First-principles data

HSE06@PBE predicts that an atomically thin sheet of ordered MoS1.5Se0.5 (Pm, #6) (1L) (remark: doubtful) has a CBM depth below vacuum of 3.55 eV. vdW-DF-C09 gives the (110) surface of zinc-blende GaP (F-43m) (17.3 Å film) a CBM depth below vacuum of 4.20 eV. Experimentally, it has an electron affinity of 3.45 eV (single crystal, (110) face, cleaved surface, approximate preliminary value, photoemission). optB86b-vdW gives a sheet of Si4H (with Br for the outermost H) a CBM depth below vacuum of 4.64 eV. PBE gives the (100) surface of GaAlN2 (Pmn21) (4.8 Å film) a CBM depth below vacuum of 3.90 eV. LDA predicts that the (11-20) surface of Pb2SSe (P3m1) (10.4 Å film) has a CBM depth below vacuum of 4.36 eV. PBE predicts that the (11-20) surface of CuPt-ordered InAlP2 (R3m) (6.1 Å film) has a CBM depth below vacuum of 4.79 eV. LDA gives an atomically thin sheet of ordered In0.5Ga0.5S0.5Te0.5 (remark: doubtful) a CBM depth below vacuum of 3.76 eV. PBE gives the (11-20) OZn surface (9.9 Å slab) a CBM depth below vacuum of 4.86 eV. In experiments on it, the electron affinity is 4.38 eV ((11-20) face). r²SCAN gives the (11-20) ordered HgSe0.5Te0.5 surface (P3m1, #156) (9.1 Å slab) a CBM depth below vacuum of 4.58 eV. LDA predicts that a (110) film of SnO2 (about 7 Å thick, with Zr for the outermost Sn) has a CBM depth below vacuum of 4.14 eV. LDA gives an atomically thin sheet of rhombohedral MoS2 (layer count 3) (remark: doubtful) a CBM depth below vacuum of 4.46 eV. Experimentally, MoS2 (P63/mmc) has an electron affinity of 4 eV. LDA gives an atomically thin sheet of AlCl3 (C2/m, #12) (1L) a CBM depth below vacuum of 2.37 eV. HSE06@PBE predicts that the (010) surface of SnGe4STe4 (Cm) (8.4 Å film) has a CBM depth below vacuum of 3.81 eV. HSE06@PBE gives the (10-10) wurtzite BN surface (8.8 Å slab) a CBM depth below vacuum of 1.99 eV. When BN (cubic, F-43m) is measured, the electron affinity is -0.3 eV. PBE+rVV10L predicts that an atomically thin sheet of orthorhombic GeSe (1L) has a CBM depth below vacuum of 3.38 eV. In experiments on GeSe (Pnma), the electron affinity is 4.27 eV (ionisation energy less the band gap). HSE06@PBE gives the (100) surface of HfZrS4 (I-4m2) (7.6 Å film) a CBM depth below vacuum of 4.45 eV.